- MgRhCu2 (space group P4/mmm): r²SCAN density of states within about 0.4 eV of the Fermi energy 0.499 states/eV per atom
- Zr2AuB2 (space group Cmmm): PBEsol softest optical mode frequency at q = 0 (negative if unstable) 100.5 1/cm
- AcIrH6 (space group R-3m), Ac-site Zr, 1 of 4 replaced: PBEsol (remark: doubtful) M_tot per cell 0.407 Bohr magnetons, max. atomic spin moment ms 0.287 Bohr magnetons
- InBiS, S-site Te in a sheet, 1 of 12 replaced: HSE06 valence band maximum below the vacuum level 5.19 eV
- PtAu4Cu5 (space group P4/mmm): PBEsol volume 14.0 Å3/atom
- BaCoF6(11-20) surface (space group R-3m), 3.6 Å slab: r2SCAN+SOC γ_surf 0.32 J/m²
- tetragonal SrTiO3 (space group I4/mcm), N substituting for O (6-fold site), 1 in 24: PBEsol computed max. energy gap near EF 1.514 eV, computed E_gap (HOMO-LUMO) 0.000 eV [expt.: undoped SrTiO3 (perovskite, I4/mcm): band gap 3.22 eV (single crystal, 8 K, photoluminescence)]
- Sc2S2BrI (space group Pmm2), 2D form, 2L: HSE06+D3 (remark: doubtful) electron effective mass 0.91 m_0
- PbGe2Br6, neutral antisite Pb on the Ge sublattice in a sheet, 27-site supercell: HISS CBM depth below vacuum 3.90 eV
- H2MnAsO5 (space group C2/c), neutral O vacancy (next to 1 As and 1 Mn), 36-site supercell: PBEsol (remark: not the ground state) M_tot per cell 16 Bohr magnetons, max. atomic spin moment ms 3.286 Bohr magnetons
- Mg3Ta2TiOs6 (space group Cmmm): HSE06 aggregate shear-wave velocity VS 2.672 km/s, θD from the mean sound velocity 358.6 K
- CsScS2 (space group R3m), S-site N (site 2 of 2), 1 of 14 replaced: HSE06 computed max. energy gap near EF 2.826 eV